First-principles data

According to r2SCAN, monoclinic PdAuO2 (palladium gold oxide) (space group P2/m, monoclinic) has a DOS within ~0.4 eV of EF of 0.274 states/eV per atom and a Γ-point frequency of the computational cell's topmost phonon branch of 581.4 cm-1.

At the PBEsol level, tetragonal Zr-Nb-Ag compound Zr3NbAg2 (space group P4/mmm, tetragonal) shows a DOS within ~0.2 eV of EF of 1.099 states/eV per atom, an unscreened plasma energy averaged over polarisation directions of 4.082 eV, a bare in-plane plasma frequency ωp,ab of 4.416 eV, an intraband plasma energy for polarisation parallel to the c axis of 3.314 eV, a product of resistivity and electron mean free path, averaged over directions of 10.80 10⁻¹⁶ Ω m² and a resistivity–mean free path product in the basal plane of 9.203 10⁻¹⁶ Ω m².

According to r2SCAN, trigonal CoPt2Si6 (cobalt platinum silicide) (space group P-3m1, trigonal) has a calculated E_gap of 0.0 eV.

At the MS-PBEl level, orthorhombic Mo-Rh compound MoRh2 (space group Immm, orthorhombic) shows an E_form of -0.2 eV/atom.

According to HSE12+SOC, monoclinic ScGe2SbS5 (space group Cm, monoclinic) has a V/N of 24 Å3/atom.

According to HSE06, Na2Cu2SeTe (space group P-6m2) has a calculated Eg (direct) of 0.677 eV.

At the r2SCAN+D3(BJ) level, tetragonal Cu2CaCl4 (copper calcium chloride) (space group P-42m, tetragonal) shows a V/N of 24 Å3/atom.

At the r2SCAN level, orthorhombic Ca2SnTe3 (calcium tin telluride) (space group Immm, orthorhombic) shows a V/N of 33 Å3/atom.

According to PET-MAD-S 1.6 (machine-learned potential), cubic Mg-Hf-Ru-Cu compound MgHfRuCu (space group F-43m, cubic) has a B0 of 130 GPa.

According to r2SCAN, RbPtO6I (space group P312) (+1.6% biaxial strain in the (11-20) plane) (remark: without LO-TO splitting) has a highest optical phonon frequency at Γ of 661 cm-1.

At the PET-OMAD-S (machine-learned potential) level, orthorhombic Mo-Nb-Pd compound MoNbPd4 (space group Pmmm, orthorhombic) shows a V/N of 15 Å3/atom.

At the r2SCAN level, TiSn3O8 (space group C222) shows a polycrystalline shear wave velocity of 3.125 km/s and a θD from elastic constants of 443.4 K.

At the vdW-DF3-opt2 level, monoclinic ordered Sc3Al0.5Ga0.5Si2 (space group C2/m, monoclinic) shows a V/N of 18 Å3/atom.

At the HSE06+D3 level, CuBO2 (space group C2/c) shows a Γ-point frequency of the computational cell's topmost phonon branch of 1282 cm-1.

At the PBEsol level, rhombohedral Ga2BiAs (gallium bismuth arsenide) (space group R3m, rhombohedral) shows a B0 of 51 GPa.

According to optB88-vdW, TaMoIr2 (space group Cmmm) (remark: doubtful: it includes the strain energy of another functional's geometry) has an E_form of -0.5 eV/atom.

According to WC, rhombohedral LaYSnSe (lanthanum yttrium tin selenide) (space group R3m, rhombohedral) has a calculated E_gap of 0.0 eV.

According to r2SCAN, Mg2Mn5STe6 (space group R3m) (on the lattice of Mg2Zn5STe6) has a magnetization M of 1.8 μ_B/atom.

According to PBEsol, CdGaSn2 (space group P4/mmm) has a ρλ along the c-axis of 9.987 10⁻¹⁶ Ω m², a Poisson's ratio (Hill) of 0.467, a longitudinal acoustic velocity (polycrystalline average) of 2.853 km/s, a polycrystalline shear wave velocity of 0.706 km/s and a θD from elastic constants of 84.15 K.

According to PBEsol, tetragonal W2SeO5 (space group I4/mmm, tetragonal) has a B0 of 200 GPa.

At the PBEsol level, rhombohedral ordered Al0.2Sc0.4Ga0.4N (space group R-3m, rhombohedral) shows a lowest zone-centre optic mode frequency (negative when imaginary) of 97.01 cm-1, a mean clamped-ion dielectric constant of 8.869, a basal-plane (⊥ c) lattice thermal conductivity at T = 300 K of 9.133 W/m-K and a directionally averaged long-wavelength refractive index of 2.978.

According to sX-LDA, Mg2Hg2SSeTe2 (space group Cmm2) (on the lattice of Cd2Hg2SSeTe2) has a calculated Eg (direct) of 0.804 eV.

According to PET-MAD-S 1.6 (machine-learned potential), Ga2Se2Te (space group I41md) (-4.5% biaxial strain in the (110) plane, other dimensions held) has a lowest zone-centre optic mode frequency (negative when imaginary) of 49.04 cm-1.

At the SevenNet-l3i5 (machine-learned potential) level, LaRuRhP2 (space group I-4m2) (remark: without LO-TO splitting) shows a highest optical phonon frequency at Γ of 345 cm-1.

At the BLYP level, rhombohedral Rb2AuCl (rubidium gold chloride) (space group R-3m, rhombohedral) shows an electron effective mass of 0.46 m_e.

According to PBEsol, 27R-carborundum (space group R3m, rhombohedral) (-1% uniaxial strain along [0001]) (remark: without LO-TO splitting) has a highest optical phonon frequency at Γ of 955 cm-1. When unstrained SiC (3C (zinc blende), F-43m) is measured, the highest zone-centre phonon is 797.5 cm⁻¹ (292 K, FTIR reflectance).

At the HSE06 level, Ba3CaSbTe2Cl (space group Immm) shows a calculated E_gap of 1.2 eV.

At the r2SCAN level, Hf4SnPbAs6 (space group I-42m) shows a V/N of 20 Å3/atom.

According to r2SCAN+SOC, orthorhombic Pt-Ag-Cu-Al compound PtAgCuAl3 (space group Pmm2, orthorhombic) has a V/N of 17 Å3/atom.

At the HSE06 level, monoclinic Ca3CoC4 (calcium cobalt carbide) (space group C2/m, monoclinic) shows a DOS within ~0.2 eV of EF of 0.208 states/eV per atom, a modulus of rigidity (Hill average) of 27.65 GPa, an E_Hill of 73.41 GPa, a Poisson's ratio (Hill) of 0.327, a longitudinal acoustic velocity (polycrystalline average) of 5.919 km/s and a polycrystalline shear wave velocity of 2.999 km/s.

According to PBEsol, orthorhombic lead(II) zirconate (space group Ima2, orthorhombic) has a V/N of 15 Å3/atom. In experiments on PbZrO3 (Pbam), the volume is 14.25 Å³/atom (300 K, diffraction).

According to AM05, RhPdAg4 (space group Pmmm) has an E_form of 0.1 eV/atom.